First-principles data

According to HSE06, ordered CdSe0.2Te0.8 (I-4, tetragonal) has a calculated direct gap Eg,dir of 1.466 eV. Measurements on CdSe0.2Te0.8 (alloy, F-43m) find a band gap of 1.43 eV (photoluminescence).